DFT results

Crystal & Symmetry & Case & lab value & Functional & Remark & Result \\
\hline
tetragonal Cs$_{3}$PdF$_{5}$ (201) surface & P4/mbm, tetragonal & - & - & r²SCAN+rVV10 & may be polar & surface energy 0.45 J/m2 \\
rhombohedral Y$_{4}$Sb$_{3}$ & R$\bar{3}$m, rhombohedral & - & Y4Sb3 (I-43d): volume 26.47 Å³/atom (diffraction) & DFT-LDA & - & volume 28.4 Å³/atom \\
cubic Na$_{2}$S & - & - & formation enthalpy -364.8 kJ/mol, or -1.26 eV/atom (298 K) & r²SCAN+rVV10 & - & formation energy -1.27 eV/atom \\
AgAs3 & R-3m & (10-17) surface & - & r²SCAN+rVV10 & - & surface energy 0.50 J/m2 \\